Computed values

PET-OMat-S (machine-learned potential) run on chalcopyrite MgSiN2 [I-42d], 2.5 GPa finished: average volume per atom = 11 Å³ per atom
DFT-PBEsol run on cubic BaSnO3 [Pm-3m], started as Pm-3m finished: average volume per atom = 14 Å³ per atom; vs lab value: volume = 13.87 Å³/atom (diffraction)
rigid-ion Morse (force field) run on ordered Ba0.5Sr0.5ZrO3 [Amm2], -0.5% biaxial strain parallel to (001) (remark: doubtful) finished: average volume per atom = 14 Å³ per atom
DFT-PBEsol run on InNi2Sb [P4/mmm] finished: average volume per atom = 16 Å³ per atom